Simulation summary

Compound, Symmetry, System, Method, Remark, Result, measured
CaYAgS3, P21/m, "neutral Ca-on-Y antisite, 24-atom cell", GGA-PBEsol, -, theoretical width of the largest electronic gap close to E_F 0.901 eV; theoretical HOMO-LUMO gap 0.000 eV, -
anatase-type TaNO, -, -, GW (G0W0@r2SCAN), -, theoretical width of the largest electronic gap close to E_F 2.448 eV; theoretical HOMO-LUMO gap 2.448 eV, TaNO (phase not stated): band gap = 2.4 eV (approximate)
Pb5Mg2S7, "C2/m, #12", "neutral native S interstitial (S(i)), 42-atom cell", HSE, -, theoretical width of the largest electronic gap close to E_F 0.723 eV; theoretical HOMO-LUMO gap 0.723 eV, -
tetragonal perovskite SnTiO3, P4mm, -, optB86b-vdW, -, theoretical width of the largest electronic gap close to E_F 0.988 eV; theoretical HOMO-LUMO gap 0.988 eV, "SnTiO3 (R-3): band gap = 1.82 eV (powder, diffuse reflectance)"
Sn3Pb5Te8, "Cmmm, #65", "neutral Te vacancy (V(Te)) (site 1 of 5), 32-atom cell", PBE0, -, theoretical width of the largest electronic gap close to E_F 1.220 eV; theoretical HOMO-LUMO gap 1.220 eV, -
WMoS3Se, P-3m1, "Br substituting for S (site 2 of 3), 1 in 18", HSE06+D3(BJ), -, theoretical width of the largest electronic gap close to E_F 0.485 eV; theoretical HOMO-LUMO gap 0.000 eV, -
Ga4InTe7, "Pmn21, #31", -, HSE, -, theoretical width of the largest electronic gap close to E_F 1.367 eV, -
CdFrCl3, "Pm-3m, #221", "neutral Fr vacancy (V(Fr)), 40-atom cell", HSE, -, theoretical width of the largest electronic gap close to E_F 2.918 eV; theoretical HOMO-LUMO gap 0.000 eV; highest spin moment of any atom 0.041 Bohr magnetons, -
SnGe9Si2, Cm, "neutral Si-on-Ge antisite (site 8 of 9), 36-atom cell", MS1, -, theoretical width of the largest electronic gap close to E_F 0.225 eV; theoretical HOMO-LUMO gap 0.225 eV, -
SnPbMgSe3, "P3m1, #156", -, HISS, -, theoretical width of the largest electronic gap close to E_F 0.663 eV; theoretical HOMO-LUMO gap 0.663 eV, -
BiCd2AsO6, "Cmc21, #36", "neutral interstitial H (H(i)), 40-atom cell", HSE, -, theoretical width of the largest electronic gap close to E_F 3.511 eV; theoretical HOMO-LUMO gap 0.000 eV, -
Ga3Se2S, "P3m1, #156", "Te substitutional on Se (Te(Se)) (site 4 of 4), 1 in 12", HSE06+D3(BJ), -, theoretical width of the largest electronic gap close to E_F 1.835 eV; theoretical HOMO-LUMO gap 1.835 eV, -
HfZrS2Te2, -, "neutral Zr vacancy in a sheet, 36-atom cell", HSE, doubtful, theoretical width of the largest electronic gap close to E_F 0.323 eV; theoretical HOMO-LUMO gap 0.323 eV; cell spin magnetic moment 2 Bohr magnetons, -
Al2In5N2P5, "Imm2, #44", -, HSE, -, theoretical width of the largest electronic gap close to E_F 0.550 eV; theoretical HOMO-LUMO gap 0.550 eV, -
wurtzite-kesterite ZnAg2SiS4, -, "Sb substitutional on Si (Sb(Si)), 1 in 4", HSE, -, theoretical width of the largest electronic gap close to E_F 0.941 eV; theoretical HOMO-LUMO gap 0.713 eV; cell spin magnetic moment 1 Bohr magnetons; highest spin moment of any atom 0.206 Bohr magnetons, "undoped ZnAg2SiS4 (monoclinic, Pc): band gap = 3.28 eV (direct)"
Mg2SiO4, "Cmc21, #36", "As substitutional on Si (As(Si)), 1 in 6", HSE, -, theoretical width of the largest electronic gap close to E_F 2.511 eV; theoretical HOMO-LUMO gap 1.380 eV; cell spin magnetic moment 1 Bohr magnetons; highest spin moment of any atom 0.214 Bohr magnetons, undoped Mg2SiO4 (Pnma): optical gap = 8.4 eV (optical absorption and reflectivity)
Cd2BaCs2Se4, "C2/m, #12", "Sb substitutional on Se (Sb(Se)) (3-fold site), 1 in 12", DSH, doubtful, theoretical width of the largest electronic gap close to E_F 1.579 eV, -
InBa3Se4Cl, "I4/mcm, #140", "neutral Ba vacancy (V(Ba)) (14-fold site), 36-atom cell", r2SCAN+rVV10, -, theoretical width of the largest electronic gap close to E_F 2.767 eV; theoretical HOMO-LUMO gap 0.000 eV, -
Ba2AuP, R3m, -, HSE, -, theoretical width of the largest electronic gap close to E_F 1.365 eV; theoretical HOMO-LUMO gap 1.365 eV, -
alpha-Ga2O3, "R-3c, #167", -, r2SCANh, -, theoretical width of the largest electronic gap close to E_F 4.456 eV; theoretical HOMO-LUMO gap 4.456 eV, "band gap = 5.1 eV (α, corundum)"
α-Sb2Te3, -, "Re substitutional on Sb (Re(Sb)), 1 in 14", HSE, "doubtful: a hybrid seldom loses a moment, so this one has probably kept a false state from its start", theoretical width of the largest electronic gap close to E_F 0.551 eV; theoretical HOMO-LUMO gap 0.551 eV; cell spin magnetic moment 0.000 Bohr magnetons; highest spin moment of any atom 0.000 Bohr magnetons, undoped Sb2Te3 (R-3m): band gap = 0.3 eV (300 K)
Hg2Cd2SSe3, "P3m1, #156", "neutral S vacancy (V(S)), 32-atom cell", HISS, -, theoretical width of the largest electronic gap close to E_F 1.608 eV; theoretical HOMO-LUMO gap 1.608 eV, -
NiAgSO4F, "P-1, #2", "neutral O vacancy (V(O)) (site 2 of 4), 32-atom cell", AM05, doubtful, theoretical width of the largest electronic gap close to E_F 1.091 eV, -
KMnF3, I4/mcm, -, HISS, -, theoretical width of the largest electronic gap close to E_F 6.340 eV; theoretical HOMO-LUMO gap 6.340 eV; highest spin moment of any atom 4.460 Bohr magnetons, "KMnF3 (Pnma): ordered moment = 4.8 μB (for Mn, give or take 0.2, at 10 K, by neutron diffraction, on a powder)"